Compound, Symmetry, System, Functional, Remark, Result, measured
ZrTaAlC, #164, -, HSE12, -, theoretical band gap 0.0 eV, -
Ca2CdZnO4, #121, -, GGA-PBEsol, without LO-TO splitting, ω_max(Γ) 491 cm^-1, -
CdI2-type vanadium ditelluride, -, "-4.5% biaxial strain in the (0001) plane, other dimensions held", r2SCAN+D3(BJ), without LO-TO splitting, ω_max(Γ) 293 cm^-1, -
SnIn2Te4, R-3m, -, N12-SX, -, theoretical band gap 0.0 eV, -
LaBiO3, R-3, at 2 GPa, GGA-PBEsol, -, "frequency of the lowest Γ-point optical mode (negative values denote imaginary frequencies) 102.8 cm^-1; relative permittivity εr (electronic contribution, averaged over directions) 5.621; n∞ (orientational average) 2.371; ne − no -0.082", -
Ga2Al3P3As2, Imm2, at 1 GPa, GFN1-xTB (tight binding), -, mean atomic volume 22 A^3/atom, -
CmPt2, #227, -, optPBE-vdW, -, theoretical band gap 0.0 eV, -
LiRhTe2, P-3m1, -, r²SCAN, doubtful, c lattice constant 6.061 Å, -
AgInS2O8, C2/m, -, HSE, -, mean atomic volume 14 A^3/atom, -
LaNi2Si, Pmmn, -, vdW-DF-cx, -, density of electronic states g(E) within roughly 0.2 eV on either side of the Fermi level 0.927 states/eV per atom, -
Cd3ZnSTe3, #160, -, r²SCAN, -, frequency of the lowest Γ-point optical mode (negative values denote imaginary frequencies) 25.02 cm^-1; average κL at 300 K 4.476 W/mK; lattice contribution to the thermal conductivity normal to the c axis at 300 K 4.773 W/mK; lattice thermal conductivity (κxx + κyy + κzz)/3 at 300 K with one isotope per element 4.557 W/mK, -
diamond (carbon), -, +3.38% shear strain between [001] and [110], r²SCAN, -, strain energy 11.80 meV per atom; shear stress 19.82 GPa, -
Ba2IrZnO6, #225, +2% biaxial strain in the (001) plane, DFT-LDA, not the ground state, density of electronic states g(E) within roughly 0.2 eV on either side of the Fermi level 0.633 states/eV per atom; spin polarization P close to the Fermi level 16.66 %; maximum local spin moment 0.983 μ_B, -
Nb2VRh, #123, -, PET-OMat-S (machine-learned potential), -, mean atomic volume 16 A^3/atom, -
Nb5Ta, #12, -, GGA-PBEsol, without LO-TO splitting, ω_max(Γ) 196 cm^-1, -
HfZr3P2, I4mm, -, MACE-MPA-0 (machine-learned potential), -, B0 177 GPa, -
sodium bismuth fluoride, #123, -, HSE, -, ΔEf -2.6 eV per atom, -
Ga3B2P5, #44, -, AM05, -, ΔEf -0.3 eV per atom, -
strontium disilicide, #166, -, OFR2, -, ΔEf -0.4 eV per atom, "SrSi2 (I41/amd): formation enthalpy -120.9 kJ/mol (298 K, Knudsen effusion mass spectrometry and weight loss)"
Ba2OsBiO6, R-3, at 1.5 GPa, mBEEF, not the ground state, net spin moment 0.3 μB/atom, -
Sr3CdC4N8, #166, -, GGA-PBEsol, -, εs 10, -
PtCo2Pd, P4mm, -, PET-OMat-S (machine-learned potential), without LO-TO splitting, ω_max(Γ) 238 cm^-1, -
SrAuSn, #129, -, BEEF-vdW, -, density of electronic states g(E) within roughly 0.2 eV on either side of the Fermi level 0.649 states/eV per atom, -
bismuth oxyselenide, #139, -, PET-OMAD-S (machine-learned potential), -, B0 84 GPa, -